FeKSe$_{2}$ (space group Pna2$_{1}$, No. 33) by DFT (r2SCAN) -> energy of formation -0.9 eV per atom
Li4SrAs2 (space group R-3m), start: HSE06 by derived from G0W0 from HSE06 -> widening of HSE06's gap by G0W0 0.61 eV
RbI2Cl (space group Pnma) by DFT (PBE) -> density 3.64 g/cm³, cohesive energy 2.18 eV/atom
GeTa$_{2}$O$_{7}$ (space group F222, No. 22) by DFT (PBE) -> calculated least direct gap 3.11 eV
double perovskite MoCaBa$_{2}$O$_{6}$ by r2SCANh -> calculated least direct gap 3.37 eV, density 5.74 g/cm³, energy above competing phases -46 meV/atom
Fe$_{3}$O$_{4}$ (space group Pmma, No. 51) by r2SCAN+U -> volume 11 Å³ per atom [experiment: Fe3O4 (Fd-3m): volume 10.57 Å³/atom (diffraction)]
VCrAsO$_{6}$ (space group P4$_{2}$nm, No. 102) by DFT (r2SCAN) -> volume 10 Å³ per atom
post-aragonite SrCO$_{3}$ (space group Pmmn, No. 59) by r2SCAN+rVV10 -> energy of formation -2.4 eV per atom [experiment: SrCO3 (Pnma): formation enthalpy -2.5291 eV/atom (298 K)]